Ni₃In₇ [Im3̄m, no. 229]
functional: HSE06
calculated band-gap energy: 0.00 eV

V₆RhSi [Pm3̄, no. 200]
functional: r²SCAN
calculated band-gap energy: 0.00 eV

oldhamite (calcium monosulfide)
functional: evGW0
calculated band-gap energy: 4.71 eV
experiment: band gap 4.43 eV

La₂PbO [R3̄m, no. 166]
functional: HSE06
calculated band-gap energy: 0.00 eV

KIrS₂ [R3̄m, no. 166]
functional: HSE06
calculated band-gap energy: 2.34 eV

Ca₃SnSe₄ [R3̄m, no. 166]
functional: optB86b-vdW
calculated band-gap energy: 1.49 eV

YCu₆O₈Cl [Fm3̄m, no. 225]
functional: HSE06
calculated band-gap energy: 0.00 eV

Sr₃TiTa₄O₁₅ [Pc, no. 7]
functional: TASK
calculated band-gap energy: 3.45 eV